A neutral Ga-on-S antisite (site 3 of 3) in Ga2TeS (Cm) (36-atom cell, from the pure elements) was studied in SevenNet-l3i5+D3(BJ) (machine-learned potential), where its formation energy equals 2.08 eV.
A germanium substitutional on silicon (5-fold site) in lanthanum vanadium iridium silicide (La2VIr4Si3) (P-4m2) (1 out of 9) was studied in DFT (LDA) (remark: doubtful), where its net spin moment of the cell equals 0.012 μB.
A silver substitutional on zinc in LiNbO3-type zinc metatitanate (7.14% Ag-doped) was studied in DFT (r2SCAN), where its lattice constant a equals 5.100 Å, its lattice constant c equals 13.77 Å, its mean distance from the doped site to its 6 nearest neighbours equals 2.262 Å and its change in volume per atom equals 0.850 %.
Within hybrid DFT (HSE06), a neutral strontium-on-hafnium antisite defect in SrHfO3 (strontium hafnate) (R-3c) (40-atom simulation cell) is found to have a calculated widest gap near the Fermi level of 4.619 eV, a calculated gap between filled and empty levels of 0.000 eV, a net spin moment of the cell of 2 μB and a largest spin moment on one atom of 0.255 μB. As measured, undoped SrHfO3 (cubic perovskite, Pm-3m) has a band gap of 6.1 eV.
Al substituting for Si (next to 5 Hf, 3 Pd and 1 Si) in Hf2PdSi2 (C2/m) (1 in 12) was studied in hybrid DFT (HSE06), where its density of states within about 0.4 eV of the Fermi level equals 0.313 states/eV per atom.
Within r²SCAN+SOC, intermetallic La3Pd (Pnma) is found to have a density of states within about 0.4 eV of the Fermi level of 1.168 states/eV per atom.
Ca substituting for Mg in MgHg2Zn2Se5 (I-4m2) (1 in 5) was studied in hybrid DFT (HSE06), where its calculated widest gap near the Fermi level equals 1.343 eV and its calculated gap between filled and empty levels equals 1.343 eV.
A neutral vacancy on the carbon sublattice (site 2 of 2) in a sheet of ZnB2C8N8 (zinc tetracyanoborate) (19-atom simulation cell) was studied in hybrid DFT (HSE06), where its height between the outermost atoms equals 9.575 Å.
Within rev-vdW-DF2, ordered NbTe1.75S0.25 (P3m1) (remark: doubtful: the cells may differ in a second way, such as a distortion that only some of them made, so their differences needn't come from the stated change) is found to have a density of states within about 0.4 eV of the Fermi level of 0.726 states/eV per atom and an energy of mixing from NbTe2 and NbS2 in the P-3m1 structure of 4.130 meV/atom.
Within DFT (r2SCAN), Na3Bi (sodium bismuthide) (P-3c1) is found to have a calculated widest gap near the Fermi level of 0.256 eV and a calculated gap between filled and empty levels of 0.256 eV. Experiment gives Na3Bi (P63/mmc) a band gap of 0.3 eV (film, 2 layers, 5 K, scanning tunnelling spectroscopy).
Neutral hydrogen at an interstitial site in intermetallic MgPt2Zn2Ga2 (R-3m) (28-site supercell, all Δμ = 0 relative to the elemental phases) was studied in DFT (r2SCAN), where its formation energy equals 0.81 eV.
yttrium nitride (Y4N3) (R-3m) was studied in hybrid DFT (HSE06), where its density of states within about 0.2 eV of the Fermi level equals 0.198 states/eV per atom.